Calculated properties

When CoPt (P4/mmm) is measured, the net moment is 1.2 μB/atom.
Task: estimate the PBE result for L10 CoPt (P4/mmm).
Answer: net spin moment 1.15 μ_B/atom

Task: estimate the PBEsol result for Ga3PAsSb (Imm2).
Answer: softest optical mode frequency at q = 0 (negative if unstable) 56.73 cm⁻¹

When GeTe (amorphous) is measured, the optical gap is 0.7 eV (amorphous).
Task: estimate the LDA result for cubic GeTe (remark: doubtful: the gap is so narrow that the bands may be crossed or inverted).
Answer: calculated bandgap energy 0.13 eV

Task: estimate the HSE06 result for MnLiPO4 (R-3) (remark: not the ground state).
Answer: net spin moment 0.71 μ_B/atom

When BiMn (P63/mmc) is measured, the ordered moment is 3.5 μB (single crystal, for Mn, 300 K, single-crystal neutron diffraction).
Task: estimate the PBEsol result for BiMn (P6_3/mmc).
Answer: density of electronic states g(E) within roughly 0.2 eV on either side of the Fermi level 0.493 states/eV per atom, Fermi velocity averaged over the Fermi surface 5.664 10⁵ m/s, spin polarization near the Fermi level 6.13 % and maximum local spin moment 3.287 Bohr magnetons

Q: What does PBEsol give for Al6GaAs5Sb2 (R3m) (+1.6% equibiaxial strain in (0001))?
A: The V/N is 25.2 Å³ per atom.

Q: What does WC give for Nb2Si2Ge3C (Fmm2) (remark: doubtful: it includes the strain energy of another functional's geometry)?
A: The enthalpy of formation is 0.26 eV atom⁻¹.

Q: What does LDA give for Fe5Co4Mn (P4/mmm)?
A: The net spin moment is 1.98 μ_B/atom.

In the lab, ZrSiO4 (zircon, I41/amd) shows a shear modulus of 109 GPa (single crystal, 298 K, isotropic average, nonmetamict) and a Young's modulus of 230 GPa (298 K).
Q: What does SevenNet-l3i5 (machine-learned potential) give for ZrSiO4 (Cmmm)?
A: The Hill shear modulus is 120.2 GPa and the isotropic Young's modulus in the Voigt–Reuss–Hill (VRH) scheme is 310.1 GPa.

Task: estimate the PBEsol result for wurtzite LiCl.
Answer: softest optical mode frequency at q = 0 (negative if unstable) 71.17 cm⁻¹

Experiment gives Co (Fm-3m) a bulk modulus of 187 GPa (fcc).
Q: What does PBE give for Co (Fm-3m)?
A: The K0 is 211 GPa.

Q: What does PBEsol give for tetrataenite (NiFe) (+2% biaxial strain parallel to (001), zero out-of-plane strain)?
A: The mean nearest-neighbour (NN) spacing is 2.507 angstrom, the smallest first-neighbour distance of iron is 2.507 angstrom and the distance from iron to the furthest atom in its first coordination sphere is 2.516 angstrom.